MoAl5 (R-3c): theory against experiment

Lattice constant a. Calculations give 4.914 Å with PBEsol, 4.902 Å with r2SCAN and 4.95 Å with PBE. Measurements give 4.951 Å (diffraction).

Volume. Calculations give 15.51 Å³/atom with PBE, 15.12 Å³/atom with HSE12s, 15.16 Å³/atom with r2SCAN, 15.19 Å³/atom with HSE06, 15.34 Å³/atom with MS1, 15.17 Å³/atom with PET-OMAD-S (machine-learned potential), 17.04 Å³/atom with EAM (force field), 14.85 Å³/atom with LDA, 15.42 Å³/atom with PET-OMat-S (machine-learned potential), 15.08 Å³/atom with PET-MAD-S 1.6 (machine-learned potential), 15.15 Å³/atom with MACE-MPA-0 (machine-learned potential), 15.09 Å³/atom with r2SCAN+rVV10 and 15.18 Å³/atom with PBEsol. Measurements give 15.47 Å³/atom (diffraction).

Lattice constant c. Calculations give 26.2 Å with r2SCAN, 26.31 Å with PBE and 26.17 Å with PBEsol. In the lab it is 26.23 Å (diffraction).